Computed values

- InGaBAs3 (space group P3m1): PET-OMAD-S (machine-learned potential) elastic constant C44 29.56 GPa, Poisson's ratio (Hill average) 0.298, Vickers hardness (empirical estimate) 4.920 GPa, longitudinal speed of sound in a polycrystal 4.553 km/s, transverse speed of sound in a polycrystal 2.440 km/s, elastic Debye temperature 292.9 K
- ordered Cs₀.₆Rb₀.₄Br₀.₄I₀.₆ (space group I4/mmm): PET-OMAD-S (machine-learned potential) elastic constant C44 2.26 GPa
- BaNaZn₂Ge₂ (space group P6̄m2): MACE-MPA-0 (machine-learned potential) (remark: doubtful: it relaxed to a cell whose proportions differ from the given one's by over 8%) elastic constant C44 22.83 GPa
- ErNbC₂ (space group R3̄m): PET-OMat-S (machine-learned potential) elastic constant C44 161.4 GPa, Poisson's ratio (Hill average) 0.210, longitudinal speed of sound in a polycrystal 6.621 km/s, transverse speed of sound in a polycrystal 4.009 km/s, elastic Debye temperature 560.1 K
- KYTi₂O₆ (space group P4/mmm): MACE-MPA-0 (machine-learned potential) elastic constant C44 89.01 GPa, Poisson's ratio (Hill average) 0.273, longitudinal speed of sound in a polycrystal 8.351 km/s, transverse speed of sound in a polycrystal 4.670 km/s, elastic Debye temperature 679.0 K
- Fe₄CoPd₅ (space group P4/mmm): EAM (force field) elastic constant C44 87.51 GPa, Poisson's ratio (Hill average) 0.356, longitudinal speed of sound in a polycrystal 5.003 km/s, transverse speed of sound in a polycrystal 2.366 km/s, elastic Debye temperature 334.4 K
- Ga2SeS (space group P3m1): MACE-MPA-0+D3(BJ) (machine-learned potential) elastic constant C44 11.48 GPa
- Sn (space group Pm3̄m): DFT-PBEsol elastic constant C44 4.11 GPa
- RuNiGe4 (space group R-3m): PET-OMat-S (machine-learned potential) elastic constant C44 25.13 GPa
- WSiC₂ (space group R3m): MACE-MPA-0 (machine-learned potential) elastic constant C44 71.33 GPa
- TiN: DFT (LDA) elastic constant C44 177.8 GPa, Poisson's ratio (Hill average) 0.228, longitudinal speed of sound in a polycrystal 10.35 km/s, transverse speed of sound in a polycrystal 6.146 km/s, elastic Debye temperature 970.7 K; vs experimental value: C44 = 163 GPa (cubic), Poisson's ratio = 0.22, longitudinal speed of sound = 9.4 km/s (Brillouin scattering), transverse speed of sound = 5.72 km/s (Brillouin scattering), Debye temperature = 636 K (B1, calorimetric, computed per mole of metal atoms only, low-temperature specific heat)
- TaSiC2 (space group R3m): PET-OMAD-S (machine-learned potential) elastic constant C44 56.13 GPa, Poisson's ratio (Hill average) 0.311, longitudinal speed of sound in a polycrystal 6.384 km/s, transverse speed of sound in a polycrystal 3.342 km/s, elastic Debye temperature 483.5 K
- CdIn₂HfO₆ (space group P6̄m2): SevenNet-l3i5 (machine-learned potential) elastic constant C44 38.25 GPa, Poisson's ratio (Hill average) 0.430
- HfWCN (space group P3m1): PET-OMat-S (machine-learned potential) elastic constant C44 149.9 GPa, Poisson's ratio (Hill average) 0.234, longitudinal speed of sound in a polycrystal 6.251 km/s, transverse speed of sound in a polycrystal 3.684 km/s, elastic Debye temperature 541.6 K
- CaLa2Se4 (space group I-42d): PET-MAD-S 1.6 (machine-learned potential) elastic constant C44 25.59 GPa, Poisson's ratio (Hill average) 0.272, longitudinal speed of sound in a polycrystal 4.076 km/s, transverse speed of sound in a polycrystal 2.282 km/s, elastic Debye temperature 253.4 K
- Bi₂ScAlO₆ (space group P6̄m2): SevenNet-0 (machine-learned potential) elastic constant C44 74.16 GPa, Poisson's ratio (Hill average) 0.379, longitudinal speed of sound in a polycrystal 5.422 km/s, transverse speed of sound in a polycrystal 2.394 km/s, elastic Debye temperature 333.3 K